r²SCAN gives trigonal SrIr₂P₂ (strontium iridium phosphide) (P3₂21) a volume of 19 Å³/atom.
HSE06+D3 predicts that rhombohedral CsPbF₃ has a volume of 22 Å³/atom. When it is measured, the volume is 21.84 Å³/atom (diffraction).
r²SCAN predicts that orthorhombic ThBC (Cmcm) (no spin) has a volume of 15 Å³/atom.
r²SCAN gives rhombohedral Sc₂MoB₆ (scandium molybdenum boride) (R3̄m) a volume of 9 Å³/atom.
r²SCAN predicts that orthorhombic Na₃FeP₂ (sodium iron phosphide) (Ibam) has a volume of 21 Å³/atom.
r²SCAN predicts that tetragonal intermetallic NaCu₆Sn₂ (P4/mmm) has a volume of 17 Å³/atom.
r²SCAN gives rock-salt ScN a volume of 11 Å³/atom. Measurements on it find a volume of 10.94 Å³/atom (diffraction).
r2SCAN+rVV10 predicts that KSiBO4 (R-3m) has a volume of 12 Å³/atom.
r²SCAN predicts that orthorhombic K₂CrP₂ (potassium chromium phosphide) (Ibam) has a volume of 27 Å³/atom.
r²SCAN gives CdI2-type GeI2 (P-3m1) a volume of 38 Å³/atom. In experiments on GeI2 (P-6m2), the volume is 32.94 Å³/atom (diffraction).
r2SCAN+rVV10 predicts that triclinic AgMnF₄ (silver manganese fluoride) (P1̄) has a volume of 12 Å³/atom.
r²SCAN gives cubic Li₉NSe₃ (Pm3̄m) a volume of 14 Å³/atom.
r2SCAN+U gives trigonal SrCrO₃ (strontium chromium oxide) (P3₁21) a volume of 11 Å³/atom.
r²SCAN predicts that orthorhombic KNb₂(CN)₆ (Amm2) has a volume of 25 Å³/atom.
r2SCAN+rVV10 gives triclinic Ca₃Ti₂Ir₂O₁₂ (calcium titanium iridium oxide) (P1) a volume of 12 Å³/atom.
GGA-PBE gives triclinic Li₃ReO₅ (lithium rhenium oxide) (P1̄) a volume of 10 Å³/atom.